rhombohedral Pb3S4Zn (#166) / DFT-r2SCAN / crystal density: 7.118 g/cc / ⟨dNN⟩: 2.841 Å / cell length a: 4.041 Å / unit-cell parameter c: 40.34 Å / Pb-site bond length averaged over the 6 nearest neighbours: 2.954 Å
tetragonal WZn7 (#139) / DFT-PBEsol / crystal density: 9.617 g/cc / ⟨dNN⟩: 2.642 Å / cell length a: 3.851 Å / unit-cell parameter c: 14.94 Å / Zn-site bond length averaged over the 12 nearest neighbours: 2.694 Å
Cu3BiO4 (I-42m) / DFT-r2SCAN / crystal density: 8.209 g/cc / ⟨dNN⟩: 2.041 Å / cell length a: 5.439 Å / unit-cell parameter c: 6.340 Å / O-site bond length averaged over the 3 nearest neighbours: 1.998 Å
tetragonal Ga5NiU (#123) / DFT-PBEsol (remark: not the ground state) / crystal density: 9.175 g/cc / ⟨dNN⟩: 2.594 Å / cell length a: 4.180 Å / unit-cell parameter c: 6.684 Å / Ni-site bond length averaged over the 8 nearest neighbours: 2.465 Å [experiment: a = 4.231, c = 6.774 Å (diffraction)]
monoclinic CaCs2Mg2Te4 (#12) / DFT-r2SCAN / crystal density: 4.134 g/cc / ⟨dNN⟩: 3.067 Å / cell length a: 17.50 Å / unit cell dimension b: 4.639 Å / unit-cell parameter c: 9.010 Å / β (conventional cell): 108.2 degrees
rhombohedral ordered Mg0.25Cd0.5Zn0.25Te (#160), R3m order with 20% unlike pairs / DFT-HSE06 / crystal density: 5.143 g/cc / ⟨dNN⟩: 2.761 Å / cell length a: 4.544 Å / unit-cell parameter c: 89.36 Å
orthorhombic B2FeMo (#62) / DFT-r2SCAN / crystal density: 7.856 g/cc / ⟨dNN⟩: 1.976 Å / cell length a: 5.224 Å / unit cell dimension b: 3.184 Å / unit-cell parameter c: 8.815 Å / Fe-site bond length averaged over the 5 nearest neighbours: 2.029 Å
rhombohedral Ca2O6SrU (#148) / DFT-r2SCAN / crystal density: 5.280 g/cc / ⟨dNN⟩: 2.174 Å / cell length a: 6.022 Å / unit-cell parameter c: 15.07 Å / Ca-site bond length averaged over the 3 nearest neighbours: 2.298 Å